Calculated properties

| Compound | Symmetry | Case | measured | Method | Remark | Result |
|---|---|---|---|---|---|---|
| AgCd2AlTe4 | I-42m | - | - | DD-RSH-CAM | - | theoretical maximum bandgap in the neighbourhood of the Fermi energy 2.033 eV; theoretical ε(lowest unoccupied) − ε(highest occupied) 2.033 eV |
| BaLa$_{2}$O$_{4}$ | Fd-3m | point defect Sr$_{\mathrm{Ba}}$, 1 of 4 replaced | - | r2SCAN meta-GGA | - | theoretical maximum bandgap in the neighbourhood of the Fermi energy 4.029 eV; theoretical ε(lowest unoccupied) − ε(highest occupied) 4.029 eV |
| Ga2MnWO8 | Cmmm | neutral O vacancy (next to 2 Ga and 1 W), 24-atom cell | - | HSE06 hybrid DFT | doubtful: the run may have ended in a false, metastable or unconverged electronic or spin state | theoretical maximum bandgap in the neighbourhood of the Fermi energy 2.291 eV; theoretical ε(lowest unoccupied) − ε(highest occupied) 2.291 eV; total spin magnetic moment of the cell 4 μ_B; largest local spin magnetic moment μ$_{spin}$ 1.941 μ_B |
| Na$_{2}$Ga$_{2}$O$_{2}$SSe | Pm | point defect Sr$_{\mathrm{Na}}$ (4-fold site), 1 of 8 replaced | - | r²SCAN+rVV10 | - | theoretical maximum bandgap in the neighbourhood of the Fermi energy 2.768 eV; theoretical ε(lowest unoccupied) − ε(highest occupied) 0.000 eV |
| Cd$_{5}$HgSe$_{4}$Te$_{2}$ | P3m1 | point defect V$_{\mathrm{Te}}^{×}$ (next to 4 Cd), 36-atom supercell | - | MGGAC | - | theoretical maximum bandgap in the neighbourhood of the Fermi energy 1.011 eV; theoretical ε(lowest unoccupied) − ε(highest occupied) 1.011 eV |
| Cr2Ag2SbS6 | C2/m | - | - | HSE06 hybrid DFT | - | theoretical maximum bandgap in the neighbourhood of the Fermi energy 0.650 eV; theoretical ε(lowest unoccupied) − ε(highest occupied) 0.650 eV; largest local spin magnetic moment μ$_{spin}$ 2.882 μ_B |
| Bi2O2Se | I4/mmm | Zn substituting for Bi, 1 in 10 | - | HSE06 hybrid DFT | doubtful: a hybrid seldom loses a moment, so this one has probably kept a false state from its start | theoretical maximum bandgap in the neighbourhood of the Fermi energy 1.371 eV; theoretical ε(lowest unoccupied) − ε(highest occupied) 0.000 eV; total spin magnetic moment of the cell 0.000 μ_B; largest local spin magnetic moment μ$_{spin}$ 0.000 μ_B |
| Ruddlesden-Popper Ba$_{2}$SnO$_{4}$ | - | point defect C$_{\mathrm{O}}$ (next to 1 Sn), 1 of 20 replaced | - | r²SCAN+rVV10 | - | theoretical maximum bandgap in the neighbourhood of the Fermi energy 1.693 eV; theoretical ε(lowest unoccupied) − ε(highest occupied) 1.693 eV |
| HfSSe | - | point defect V$_{\mathrm{Hf}}^{×}$ (next to 2 S and 4 Se) in a sheet, 36-atom supercell | - | r2SCAN meta-GGA | - | theoretical maximum bandgap in the neighbourhood of the Fermi energy 1.266 eV; theoretical ε(lowest unoccupied) − ε(highest occupied) 1.266 eV |
| ordered Ba$_{0.5}$Sr$_{0.5}$Hf$_{0.5}$Zr$_{0.5}$O$_{3}$ | P2$_{1}$ | point defect Sc$_{\mathrm{Ba}}$, 1 of 4 replaced | - | GGA-PBEsol | - | theoretical maximum bandgap in the neighbourhood of the Fermi energy 3.596 eV; theoretical ε(lowest unoccupied) − ε(highest occupied) 0.000 eV |
| GeS$_{2}$ | P4$_{2}$/nmc | point defect Te$_{\mathrm{S}}$, 1 of 16 replaced | undoped GeS2 (phase not stated): band gap = 3.4 eV | HSE06+D3(BJ) | - | theoretical maximum bandgap in the neighbourhood of the Fermi energy 1.325 eV; theoretical ε(lowest unoccupied) − ε(highest occupied) 1.325 eV |
| GaAl4B3N8 | Cm | neutral Al vacancy (site 1 of 4), 32-atom cell | - | r2SCAN meta-GGA | doubtful: the cell, or its vacuum, may be too small for this result | theoretical maximum bandgap in the neighbourhood of the Fermi energy 2.243 eV; theoretical ε(lowest unoccupied) − ε(highest occupied) 0.765 eV |
| zircon-type ZrSiO$_{4}$ | - | - | band gap = 7.1 eV (estimate from synchrotron-excited luminescence spectra) | PBE0 | - | theoretical maximum bandgap in the neighbourhood of the Fermi energy 7.216 eV; theoretical ε(lowest unoccupied) − ε(highest occupied) 7.216 eV |
| K2NiF4-type Ca2SiO4 | I4/mmm | Ba substituting for Ca, 1 in 10 | - | B3PW91 | - | theoretical maximum bandgap in the neighbourhood of the Fermi energy 6.226 eV; theoretical ε(lowest unoccupied) − ε(highest occupied) 6.226 eV |
| ordered AgBr$_{0.75}$I$_{0.25}$ | I-42m | point defect Br$_{\mathrm{I}}^{×}$, 32-atom supercell | undoped AgBr0.75I0.25 (alloy, Fm-3m): band gap = 2.45 eV (4.2 K, analysis of the indirect optical absorption edge) | HSE06 hybrid DFT | - | theoretical maximum bandgap in the neighbourhood of the Fermi energy 2.427 eV; theoretical ε(lowest unoccupied) − ε(highest occupied) 2.427 eV |
| monoclinic YNbO$_{4}$ | - | point defect K$_{\mathrm{Y}}$, 1 of 4 replaced | undoped YNbO4 (monoclinic fergusonite, C2/c): band gap = 4.55 eV (powder, UV-vis diffuse reflectance) | r2SCAN meta-GGA | - | theoretical maximum bandgap in the neighbourhood of the Fermi energy 2.982 eV; theoretical ε(lowest unoccupied) − ε(highest occupied) 0.000 eV |
| In$_{4}$Ga$_{3}$BP$_{8}$ | P2 | - | - | DD-r²SCANH | - | theoretical maximum bandgap in the neighbourhood of the Fermi energy 1.611 eV; theoretical ε(lowest unoccupied) − ε(highest occupied) 1.611 eV |
| ordered Hg$_{0.125}$Zn$_{0.875}$Se | Pm | - | - | WC | - | theoretical maximum bandgap in the neighbourhood of the Fermi energy 0.747 eV; theoretical ε(lowest unoccupied) − ε(highest occupied) 0.747 eV |
| Hf$_{2}$ZrS$_{4}$Se$_{2}$ | - | point defect V$_{\mathrm{S}}^{×}$ (site 3 of 4) in a sheet, 27-atom supercell | - | HSE06 hybrid DFT | - | theoretical maximum bandgap in the neighbourhood of the Fermi energy 1.453 eV; largest local spin magnetic moment μ$_{spin}$ 0.222 μ_B |
| CrI$_{3}$ | P-31m | point defect V$_{\mathrm{Cr}}^{×}$, 24-atom supercell | undoped CrI3 (phase not stated): optical gap = 1.3 eV (single crystal, 1.5 K, absorption edge, in saturating magnetic field, optical absorption) | HSE06+D3(BJ) | - | theoretical maximum bandgap in the neighbourhood of the Fermi energy 1.107 eV; theoretical ε(lowest unoccupied) − ε(highest occupied) 0.000 eV; total spin magnetic moment of the cell 12 μ_B; largest local spin magnetic moment μ$_{spin}$ 3.223 μ_B |
| W3MoS3Te5 | P1 | Cl substituting for S (site 3 of 3), 1 in 6 | - | HSE06 hybrid DFT | - | theoretical maximum bandgap in the neighbourhood of the Fermi energy 0.410 eV; theoretical ε(lowest unoccupied) − ε(highest occupied) 0.000 eV |
| Al$_{3}$As$_{2}$Sb | Pmn2$_{1}$ | point defect Be$_{\mathrm{Al}}$ (next to 4 As), 1 of 12 replaced | - | GGA-PBEsol | - | theoretical maximum bandgap in the neighbourhood of the Fermi energy 0.469 eV; theoretical ε(lowest unoccupied) − ε(highest occupied) 0.000 eV |
| BiSbSe3 | Pmn21 | neutral Se vacancy (site 3 of 6), 40-atom cell | - | HISS+SOC | - | theoretical maximum bandgap in the neighbourhood of the Fermi energy 1.024 eV; theoretical ε(lowest unoccupied) − ε(highest occupied) 1.024 eV |
| Sc$_{2}$Se$_{3}$ | Fddd | point defect Si$_{\mathrm{Se}}$ (site 1 of 2), 1 of 24 replaced | undoped Sc2Se3 (Fddd): band gap = 2.13 eV | HSEsol | - | theoretical maximum bandgap in the neighbourhood of the Fermi energy 0.790 eV; theoretical ε(lowest unoccupied) − ε(highest occupied) 0.790 eV; total spin magnetic moment of the cell 2 μ_B; largest local spin magnetic moment μ$_{spin}$ 0.406 μ_B |
| GeSi3 | P31m | neutral Li interstitial, 72-atom cell | - | DFT-LDA | - | theoretical maximum bandgap in the neighbourhood of the Fermi energy 0.305 eV; theoretical ε(lowest unoccupied) − ε(highest occupied) 0.000 eV |
| In$_{2}$S$_{3}$ | R-3c | - | In2S3 (β, I41/amd): band gap = 2.0 eV (direct) | HSE06 hybrid DFT | - | theoretical maximum bandgap in the neighbourhood of the Fermi energy 1.426 eV; theoretical ε(lowest unoccupied) − ε(highest occupied) 1.426 eV |
| Cs$_{5}$AuO$_{2}$Se | P4/mmm | - | - | r2SCAN meta-GGA | - | theoretical maximum bandgap in the neighbourhood of the Fermi energy 1.442 eV; theoretical ε(lowest unoccupied) − ε(highest occupied) 1.442 eV |
| ordered Ga$_{0.5}$Al$_{0.5}$P$_{0.75}$As$_{0.25}$ | Pm | - | - | HSE06 hybrid DFT | - | theoretical maximum bandgap in the neighbourhood of the Fermi energy 2.075 eV; theoretical ε(lowest unoccupied) − ε(highest occupied) 2.075 eV |
| Cd2SnSe4 | I-4 | Al substituting for Sn, 1 in 5 | - | HSE06 hybrid DFT | - | theoretical maximum bandgap in the neighbourhood of the Fermi energy 1.758 eV; theoretical ε(lowest unoccupied) − ε(highest occupied) 0.000 eV |
| ordered ZnS$_{0.5}$Se$_{0.25}$Te$_{0.25}$ | Pm | point defect As$_{\mathrm{S}}$ (site 1 of 2), biaxially strained by -2.4% in the (001) plane ({10-10} in parent hexagonal indices), 1 out of 8 replaced | - | r2SCAN meta-GGA | - | theoretical maximum bandgap in the neighbourhood of the Fermi energy 1.456 eV; theoretical ε(lowest unoccupied) − ε(highest occupied) 0.000 eV |
| MoOCl$_{3}$ | P2$_{1}$/c | point defect V$_{\mathrm{Cl}}^{×}$ (site 2 of 3), 40-atom supercell | - | HSE06 hybrid DFT | - | theoretical maximum bandgap in the neighbourhood of the Fermi energy 1.948 eV; theoretical ε(lowest unoccupied) − ε(highest occupied) 1.948 eV; total spin magnetic moment of the cell 7 μ_B; largest local spin magnetic moment μ$_{spin}$ 0.701 μ_B |
| ordered In$_{0.875}$Ga$_{0.125}$Se | - | atomically thin sheet | - | r2SCAN meta-GGA | - | theoretical maximum bandgap in the neighbourhood of the Fermi energy 1.937 eV; theoretical ε(lowest unoccupied) − ε(highest occupied) 1.937 eV |